[HISS] wurtzite BN, +1.12% shear, axes [1-100] and [11-20] (remark: without LO-TO splitting): highest-frequency Γ mode without LO–TO splitting = 1188 1/cm; vs observed: unstrained BN (hexagonal layered (h-BN), P63/mmc): highest zone-centre phonon 1365 cm⁻¹ (powder, Raman spectroscopy)